First-principles data

HfZrCu₂Ga₂ (No. 187), uniaxially strained by -1% along [0001] by PBEsol => volume 15.8 Å³ per atom
SnTi₂Te₃Se₃ (No. 156), keeping the SnPd₂Te₃Se₃ lattice by r2SCAN+D3(BJ) => density of states within about 0.2 eV of the Fermi level 0.587 states/eV per atom
LuScS₂ (No. 164) by PET-OMat-S (machine-learned potential) (remark: without LO-TO splitting) => highest zone-center phonon 350 cm⁻¹
Ni₈AgAu (No. 10) by PBEsol+SOC => density of states within about 0.2 eV of the Fermi level 1.571 states/eV per atom, largest spin moment on one atom 0.664 μB, largest orbital moment on one atom, in size 0.055 μB
ZrTi2Pt3Si3 (P3m1), +2% biaxial strain in the (0001) plane by HSE06 => strain normal to the (0001) plane -1.442 %
La₂YAlO₆ (No. 87) by PBEsol (remark: doubtful) => hole mass (harmonic mean over directions) 2.015 m_e
MoPt2 (Immm), at 12 GPa by r2SCAN => lattice constant a 2.721 Å, lattice constant b 3.912 Å, lattice constant c 8.202 Å, density 18.49 g/cm³, mean distance to the nearest neighbour 2.697 Å, shortest distance from Mo to its first shell of neighbours 2.721 Å; vs experiment: MoPt2 (Immm): a = 2.748, b = 3.915, c = 8.238 Å (diffraction, on the paper's own axes)
C₂₄H₁₈N₆ (No. 2) by HSE06+D3 => calculated smallest direct gap 0.633 eV
SrCu₃InS₄ (No. 40) by r2SCAN => volume 20.2 Å³ per atom
TaCoAg (No. 63), uniaxially strained by -1.6% along [010] by EAM (force field) (remark: doubtful: it relaxed to a cell whose proportions differ from the given one's by over 8%) => volume 15.4 Å³ per atom
MoSnS₂Te₂ (No. 164) by r2SCAN+rVV10 (remark: doubtful: the cell's symmetry or starting geometry may have kept it from a lower structure) => volume 23.5 Å³ per atom
Mn₃Si (No. 223) by r2SCAN (remark: doubtful) => shear modulus (Hill average) 65.24 GPa, Young's modulus (Hill average) 182.5 GPa, elastic constant C11 390.6 GPa, elastic constant C12 254.8 GPa, elastic constant C44 63.51 GPa, Poisson's ratio (Hill average) 0.399
MnNi₅Ga₆ (No. 71) by r2SCAN (remark: not the ground state; doubtful: it relaxed to a cell whose proportions differ from the given one's by over 8%) => density of states within about 0.4 eV of the Fermi level 0.464 states/eV per atom, spin polarisation near the Fermi level -12.61 %, largest spin moment on one atom 3.423 μB
Co₄Ga₃Al (No. 166), 1.5 GPa by HSE06 => calculated band gap 0.00 eV
Kr (No. 194), 8 GPa by rVV10 => enthalpy relative to the fcc structure -0.17 meV/atom
W₂AlC (No. 194) by PBEsol => volume 13.1 Å³ per atom